At the HISS level, a neutral Al vacancy (site 2 of 3) in La2Cu3ZnAl4 (P-4m2) (30-atom cell) shows a density of states within about 0.4 eV of the Fermi level of 0.451 states/eV per atom.

At the r²SCAN level, MnFe5Sn2 (Amm2, orthorhombic) shows a density of states within about 0.4 eV of the Fermi level of 0.589 states/eV per atom, a spin polarisation near the Fermi level of -25.00 % and a largest spin moment on one atom of 3.060 μB.

At the HSE06 level, a neutral Mg monovacancy in Mg3Y3Rh2Zn (P31m, trigonal) (27-site supercell) shows a density of states within about 0.4 eV of the Fermi level of 0.573 states/eV per atom.

According to HSE06, V substituting for Ru in RuN2 (Pnnm) (1 in 8) has a density of states within about 0.4 eV of the Fermi level of 0.240 states/eV per atom, a spin polarisation near the Fermi level of 3.27 %, a net spin moment of the cell of 0.750 μB and a largest spin moment on one atom of 1.018 μB.

At the r²SCAN level, ordered Sr0.5Ca0.5Ag (P4/mmm, tetragonal) shows a density of states within about 0.4 eV of the Fermi level of 0.661 states/eV per atom.

At the HSE12s level, Mg-site Ga in Mg2In3MnS8 (R-3m, rhombohedral) (1 in every 4 substituted) shows a density of states within about 0.4 eV of the Fermi level of 0.110 states/eV per atom, a spin polarisation near the Fermi level of 98.75 %, a net spin moment of the cell of 9 μB and a largest spin moment on one atom of 4.596 μB.

According to r²SCAN, Mn-site Cd in L12 Mn3Ge (Pm-3m, cubic) (1 in every 24 substituted) has a density of states within about 0.4 eV of the Fermi level of 0.750 states/eV per atom, a spin polarisation near the Fermi level of -28.26 %, a net spin moment of the cell of 71.01 μB and a largest spin moment on one atom of 3.361 μB.

According to r²SCAN, a neutral Rh monovacancy (5-fold site) in SrRh2Sn2 (P4/nmm, tetragonal) (30-site supercell) has a density of states within about 0.4 eV of the Fermi level of 0.532 states/eV per atom.

At the PBEsol level, RuPb8 (P-62m, hexagonal) shows a density of states within about 0.4 eV of the Fermi level of 0.536 states/eV per atom, a shear modulus (Hill average) of 11.39 GPa, a Young's modulus (Hill average) of 31.72 GPa, an elastic constant C11 of 59.54 GPa, an elastic constant C12 of 42.68 GPa and an elastic constant C13 of 43.53 GPa.

According to r²SCAN, Nb-site Ta in ordered NbW0.5Mo0.5Se4 (P-6m2, hexagonal) (1 in every 6 substituted) has a density of states within about 0.4 eV of the Fermi level of 0.386 states/eV per atom.

Experimentally, FeGe (P6/mmm) has an ordered moment of 1.5 μB (B35-type hexagonal kagome (CoSn type), single crystal, for Fe, neutron scattering). At the HSE12 level, hexagonal FeGe (P6/mmm, hexagonal) shows a density of states within about 0.4 eV of the Fermi level of 0.269 states/eV per atom, a spin polarisation near the Fermi level of 6.77 % and a largest spin moment on one atom of 2.747 μB.

At the PBEsol level, Bi-site Mo in Pt2Bi3Te (P-3, trigonal) (1 in every 18 substituted) shows a density of states within about 0.4 eV of the Fermi level of 0.491 states/eV per atom.

According to PBEsol, a neutral Bi-on-Mg antisite defect (4-fold site) in Mg4PdBi (C2/c, monoclinic) (24-site supercell) has a density of states within about 0.4 eV of the Fermi level of 0.341 states/eV per atom.

At the r²SCAN level, EuPtGe (P213, cubic) shows a density of states within about 0.4 eV of the Fermi level of 2.239 states/eV per atom, a spin polarisation near the Fermi level of 89.70 % and a largest spin moment on one atom of 6.863 μB.

At the r2SCAN+D3(BJ) level, AgTeO3 (C2/m) shows a density of states within about 0.4 eV of the Fermi level of 0.415 states/eV per atom.

At the OFR2 level, Sc7P3 (P63mc, hexagonal) shows a density of states within about 0.4 eV of the Fermi level of 0.926 states/eV per atom.